C5H5F3N2O3 (P21/c): calculated and measured properties

Volume. In the lab it is 10.21 Å³/atom (113 K, diffraction). Calculations give 9.52 Å³/atom with r2SCAN+rVV10.